## cubic boron monoarsenide, +3.38% shear strain between [110] and [001]
GW (G₀W₀@PBE) results
computed smallest direct gap: 3.647 eV
lab value: unstrained BAs (F-43m): smallest direct gap = 4.12 eV (298 K, ellipsometry)

## MnRu3 in #65, on the lattice of MnFe3
PBE results
computed band gap: 0.00 eV

## MgCdZn2O4 in #111
TPSS results
remark: doubtful: it includes the strain energy of another functional's geometry
formation energy: -1.61 eV per atom

## LaYAl2O6 in R32, +2.4% biaxial strain in the (0001) plane, other dimensions held
PBEsol results
lowest optical phonon at the zone centre (negative if imaginary): -79.15 cm⁻¹
mean electronic relative permittivity: 4.507
long-wavelength refractive index (mean over directions): 2.123
birefringence (extraordinary less ordinary index): -0.045

## GeSi3 in #156, +3% biaxial strain in the (0001) plane
Tersoff (force field) results
remark: without LO-TO splitting
highest zone-center phonon frequency: 496 cm⁻¹
lab value: Si0.75Ge0.25 (diamond-type random alloy, Fd-3m): highest zone-centre phonon = 502 cm⁻¹ (film, 300 K, Raman scattering)

## W4Se5Te3 in #6
PBEsol results
hole mass (harmonic mean over directions): 1.070 m_e

## PtCu2 in P-3m1
r2SCAN results
remark: doubtful
mean Fermi velocity: 8.828 10⁵ m/s

## GaAlBN3 in #63
r2SCAN+rVV10 results
computed band gap: 2.76 eV

## In5GaNAs5 in Cm
MACE-MPA-0 (machine-learned potential) results
remark: without LO-TO splitting
highest zone-center phonon frequency: 448 cm⁻¹

## Sr3ScNbO7 in #107
PBE results
computed band gap: 0.44 eV

## barium ferroniobate in #139
r2SCAN results
largest spin moment on one atom: 4.116 μB

## Ta2O5 in Cmmm, at 5 GPa
PBE results
lowest optical phonon at the zone centre (negative if imaginary): -33.23 cm⁻¹

## In2Ga2SSe3 in P3m1, +2% biaxial strain in the (0001) plane
PBEsol results
remark: doubtful: the gap is so narrow that the bands may be inverted
hole mass (harmonic mean over directions): 0.276 m_e

## MnPdTe2 in #164
PBEsol results
net magnetic moment: 0.87 μB per atom

## Sn2PtS3Se3 in Cm, +2.4% biaxial strain in the (001) plane
HSE06@PBE results
computed band gap: 1.29 eV

## Cd2TiSnO6 in #146, -1.6% biaxial strain in the (0001) plane
PBEsol results
computed band gap: 2.24 eV